Q: What does r2SCAN meta-GGA give for the (0 1 1) Cu2TcI6 surface (P2_1/c)?
A: The ionization energy is 5.78 eV.

Task: estimate the an optimally tuned hybrid result for anatase titanium dioxide.
Answer: theoretical band gap 3.78 eV
In the lab, it shows a band gap of 3.2 eV (anatase, bulk).

Q: What does HSE06 hybrid DFT give for barium zinc oxysulfide (BaZnOS) (Cmcm)?
A: The theoretical least direct gap is 3.69 eV and the theoretical band gap with spin-orbit coupling is 3.40 eV.
In experiments on it, the band gap is 3.9 eV (powder, diffuse reflectance).

Task: estimate the G0W0 from r2SCAN (with r2SCAN's spin-orbit coupling added) result for Zn2SiTe4 (I-4).
Answer: theoretical excess of the least direct gap over the band gap by G0W0 with spin-orbit coupling 0.14 eV

Q: What does r2SCAN meta-GGA give for MgIn2GeN4 (Pc)?
A: The net magnetic moment is 0.00 μB/atom.

Task: estimate the r2SCAN meta-GGA result for KZnSb (P-6m2).
Answer: bulk modulus 29 GPa

Q: What does r2SCAN+DMFT at 600 K with a fixed double counting give for LaMo2Si2C (P4/mmm)?
A: The magnetic ions' share of the states at the poorer edge of the gap by DMFT, taken as 0 if there is no gap or a wide band sets it is 0.00 %.

Q: What does a Pourbaix diagram (r2SCAN, with tabulated energies of ions and oxides) give for Sc3Au5 (P4/mmm) (pH: 7)?
A: The driving force to decompose in water at pH 7 and 1.23 V is 2.68 eV per atom, the share of its atoms other than O and H that dissolve or leave as gas at pH 7 and 1.23 V is 0.00 % and the volume of the solids with oxygen that it turns into at pH 7 and 1.23 V, over its own is 0.6.

Q: What does r2SCAN meta-GGA give for BaMgF4 (Cmc21)?
A: The volume is 14.5 Å³/atom.
In experiments on it, the volume is 14.47 Å³/atom (150 K, diffraction).

Task: estimate the derived from the RPA on the spins' coupling (on r2SCAN+U's orbitals) result for Li5Ni2Fe5O12 (C2).
Answer: lead of the best antiparallel order over parallel spins by the RPA 66 meV per magnetic atom

Task: estimate the r2SCAN+DMFT at 600 K with a fixed double counting, paramagnetic result for Ni3Ir8 (C2/m).
Answer: paramagnet's gap by DMFT 0.0 eV, mass enhancement by DMFT 1.20, electronic heat capacity coefficient γ by DMFT, per formula unit 33.6 mJ/(mol K²), largest instantaneous local moment along one axis by DMFT 1.04 μB and paramagnet's largest lasting local moment along one axis by DMFT 0.18 μB

Q: What does r2SCAN meta-GGA give for InAsSe (Pbam)?
A: The density is 5.23 g/cm³, the energy above competing phases is 22 meV/atom and the cohesive energy is 3.04 eV/atom.

Q: What does r2SCAN+rVV10 give for Ag2HgGeSe4 (I-4)?
A: The net magnetic moment is 0.00 μB/atom.

Task: estimate the r2SCAN meta-GGA result for a (1 1 0) slab of lithium magnesium nitride (LiMgN) (F-43m).
Answer: ionization energy 3.44 eV

Task: estimate the r2SCAN+rVV10 result for NaRhO2 (P6_3/mmc).
Answer: formation energy -1.36 eV/atom

Task: estimate the HSE06 hybrid DFT result for Ba2MnTeO6 (Fm-3m).
Answer: theoretical least direct gap 2.13 eV

Task: estimate the r2SCAN meta-GGA result for the (001) surface of SrGe2 (Pnma).
Answer: ionization energy 3.33 eV

Q: What does AFQMC on cohesion (against r2SCAN+rVV10) give for RaSrNI (R-3m)?
A: The correction by AFQMC to the cohesive energy is -0.15 eV per atom.

Q: What does derived from diffusion Monte Carlo on cohesion (with LDA's fixed nodes) and from the RPA on formation and cohesion (on r2SCAN's orbitals) give for Sb2OSe2 (C2/m)?
A: The shortfall of the RPA's cohesive energy is 0.08 eV per atom.

Q: What does HSE06 hybrid DFT give for NaCuSe2 (Pnnm)?
A: The theoretical band gap is 0.93 eV.

Q: What does AFQMC on the volume (with the RPA's size correction) give for Cs3OCl (Pm-3m)?
A: The bulk modulus by AFQMC is 19.2 GPa, the volume by AFQMC is 36.74 Å³ per atom and the correction by AFQMC to the volume is -2.5 %.
In the lab, Cs3OCl (Pnma) shows a volume of 34.30 Å³/atom (diffraction).

Q: What does r2SCAN+rVV10 give for CaThI6 (P-31c)?
A: The density is 4.80 g/cm³, the energy above competing phases is 6 meV/atom and the cohesive energy is 3.69 eV/atom.

Task: estimate the r2SCAN meta-GGA result for orthorhombic ditungsten carbide.
Answer: net magnetic moment 0.00 μB/atom

Q: What does r2SCAN+U give for pyrochlore Y2V2O7?
A: The bulk modulus is 211 GPa.

Task: estimate the r2SCAN+rVV10 result for the (1 0 0) AgFe2AlTe4 surface (I-42m).
Answer: surface energy 0.65 J/m2

Q: What does r2SCAN meta-GGA give for the (1 0 -2) C2H7B7P2ICl surface (P2_1/c)?
A: The ionization energy is 6.22 eV.

Q: What does PBEsol+DMFT at 600 K with a fixed double counting, paramagnetic give for V6Mo5Rh (Immm)?
A: The paramagnet's gap by DMFT is 0.0 eV, the mass enhancement by DMFT is 1.15, the electronic heat capacity coefficient γ by DMFT, per formula unit is 19.0 mJ/(mol K²), the largest instantaneous local moment along one axis by DMFT is 1.82 μB and the paramagnet's largest lasting local moment along one axis by DMFT is 0.10 μB.

Q: What does HSE06 hybrid DFT give for Sr8Fe8O23 (I4/mmm)?
A: The volume is 11.7 Å³/atom.
As measured, Sr8Fe8O23 (I4/mmm) has a volume of 11.79 Å³/atom (diffraction).

Task: estimate the r2SCAN meta-GGA result for Nb3Ga2C (P4132).
Answer: bulk modulus 201 GPa

Q: What does r2SCAN meta-GGA give for the (11-20) W2Mn3Si surface (P6_3/mmc)?
A: The surface energy is 2.44 J/m2.

Q: What does r2SCAN meta-GGA give for the (1 1 2) RbHCl2 surface (I4/mcm)?
A: The ionization energy is 6.84 eV.

Task: estimate the HSE06 hybrid DFT result for Ba2Sc2O5 (Ima2).
Answer: theoretical band gap 4.19 eV